AgCuCdSiSe4 [I-4], +3.6% uniaxial strain along [110]
functional: PBEsol
remark: without LO-TO splitting
highest-frequency Γ mode without LO–TO splitting: 384 cm-1

tetragonal HfO3Sr, (001) plane strained biaxially by +2%
functional: r2SCAN
remark: without LO-TO splitting
highest-frequency Γ mode without LO–TO splitting: 822 cm-1

SeTe5Zr3 [P3m1, No. 156], (0001) plane strained biaxially by +0.8%
functional: rVV10
remark: without LO-TO splitting
highest-frequency Γ mode without LO–TO splitting: 214 cm-1

Be3Hg2S6Zn [P3m1, No. 156], (0001) plane strained biaxially by -2.4%
functional: r2SCAN
remark: without LO-TO splitting
highest-frequency Γ mode without LO–TO splitting: 655 cm-1

MoNiRu2 [P4/mmm, No. 123]
functional: MACE-MPA-0 (machine-learned potential)
remark: without LO-TO splitting
highest-frequency Γ mode without LO–TO splitting: 184 cm-1

orthorhombic MgN2Si [Pna2_1, No. 33], +2.4% uniaxial strain parallel to [100]
functional: r2SCAN
remark: without LO-TO splitting
highest-frequency Γ mode without LO–TO splitting: 964 cm-1
observed: unstrained MgN2Si (wurtzite-derived orthorhombic, Pna21): highest zone-centre phonon 1026 cm⁻¹ (powder, Raman)

CuPt5 [Cmmm, No. 65]
functional: r2SCAN
remark: without LO-TO splitting
highest-frequency Γ mode without LO–TO splitting: 197 cm-1

Cu2PdSn2 [P-6m2, No. 187]
functional: PET-OMat-S (machine-learned potential)
remark: without LO-TO splitting
highest-frequency Γ mode without LO–TO splitting: 213 cm-1

Pb3S2Se4Sn3 [P-3m1, No. 164], +2.25% [1-100] uniaxial strain, lateral dimensions fixed
functional: PET-OMAD-S (machine-learned potential)
remark: without LO-TO splitting
highest-frequency Γ mode without LO–TO splitting: 206 cm-1

HfZr2 [P6/mmm, No. 191], (0001) plane strained biaxially by -1%
functional: AM05
remark: without LO-TO splitting
highest-frequency Γ mode without LO–TO splitting: 174 cm-1

TeV3 [Pm-3n, No. 223]
functional: PET-OMAD-S (machine-learned potential)
remark: without LO-TO splitting
highest-frequency Γ mode without LO–TO splitting: 285 cm-1

Br2SSr2 [R-3m, No. 166]
functional: PET-OMAD-S+D3(BJ) (machine-learned potential)
remark: without LO-TO splitting
highest-frequency Γ mode without LO–TO splitting: 231 cm-1

In6LuO2Sc [Fm-3m, No. 225], in the unit cell of Y6LuScO2
functional: MACE-MPA-0 (machine-learned potential)
remark: without LO-TO splitting
highest-frequency Γ mode without LO–TO splitting: 218 cm-1

Au2SbSi [R3m, No. 160]
functional: PBEsol
remark: without LO-TO splitting
highest-frequency Γ mode without LO–TO splitting: 219 cm-1

Be2CdS5Zn2 [R3m, No. 160]
functional: r2SCAN
remark: without LO-TO splitting
highest-frequency Γ mode without LO–TO splitting: 632 cm-1

Al3Cd2InO8 [R-3m, No. 166]
functional: r2SCAN
remark: without LO-TO splitting
highest-frequency Γ mode without LO–TO splitting: 724 cm-1